Simulation summary

Compound  Symmetry  Case  Theory  Mean atomic volume [Å³ per atom]  experimental value
oldhamite (CaS)  -  -  PET-OMAD-S (machine-learned potential)  22.3  volume 23.03 Å³/atom (diffraction)
HfZr4O10  #87  +0.75% biaxial strain in the (001) plane  DFT-PBEsol  10.9  -